Simulation summary

compound & symmetry & system & method & remark & calculated band gap [eV] & measured \\
\hline
Cs2UO4 & I4/mmm & (100) surface, 6.6 Å film & PBEsol+U & - & 1.39 & - \\
Cs2PdHgCl6 & I4/mmm, tetragonal & (100) facet, 7.4 Å film & DFT-HSE06 & - & 3.32 & - \\
Mg2Cd3Te5 & R3m & - & DFT-HSE06 & - & 1.93 & Cd0.6Mg0.4Te (alloy, F-43m): band gap = 2.35 eV (film, 5 K) \\
Pb5S3Se2 & C2/m, monoclinic & (110) facet, 8.0 Å film & HSEsol+SOC & - & 1.13 & - \\
ScAg4 & I4/m & (110) surface, 4.6 Å film & DFT-HSE06 & - & 0.00 & - \\
iridium monoboride (IrB) & Cmcm, orthorhombic & (100) facet, 4.0 Å film & DFT-HSE06 & - & 0.00 & - \\
Ta2W3 & P4/mmm & (110) surface, 9.0 Å film & optB88-vdW & - & 0.00 & - \\
SrLaPt2P2 & P-3m1, trigonal & (11-20) facet, 6.2 Å film & DFT-HSE06 & - & 0.00 & - \\
MnFeGa & I4mm, tetragonal & (110) facet, 7.3 Å film & DFT-PBEsol & doubtful & 0.00 & - \\
Pb3Te2Br2 & P-1, triclinic & - & GW (G₀W₀@r2SCAN) & - & 1.71 & - \\
Co3Pt4Cu & P4/mmm, tetragonal & - & HISS & - & 0.00 & - \\
KUF6 & R-3, rhombohedral & (11-20) facet, 3.8 Å film & DFT-HSE06 & - & 4.31 & - \\
ZrCoNiZn & F-43m, cubic & - & MS-B86bl & - & 0.00 & - \\
RbAgInCl6 & C2, monoclinic & (100) facet, 3.5 Å film & DFT-HSE06 & - & 0.00 & - \\
RuIr3 & P63/mmc, hexagonal & (10-10) facet, 9.4 Å film & DFT-r2SCAN & - & 0.00 & - \\
YScPd & Pnma, orthorhombic & (001) facet, 12.5 Å film & WC & - & 0.00 & - \\
Ge3C & Imm2, orthorhombic & - & DFT-HSE06 & - & 0.00 & - \\
SrAuSbSe3 & P21/m & (010) surface, 6.0 Å film & rMS-RPBEl & - & 1.01 & - \\
In2AlPAs2 & I-4m2, tetragonal & (100) facet, 8.3 Å film & DFT-HSE06 & - & 1.81 & - \\
NbMoAs4 & P2/m, monoclinic & - & DFT-HSE06 & - & 0.00 & - \\
HfTaN2 & P-3m1, trigonal & (10-10) facet, 7.7 Å film & r2SCAN+SOC & - & 0.00 & - \\
SrCu2Se2 & P-3m1 & (11-20) surface, 6.2 Å film & WC & - & 0.87 & - \\
HfSnSe2Te2 & C2/m & (100) surface, 18.6 Å film & DFT-PBEsol & - & 0.00 & - \\
SrSn5Te6 & C2/m & (010) surface, 13.5 Å film & HISS & - & 0.92 & - \\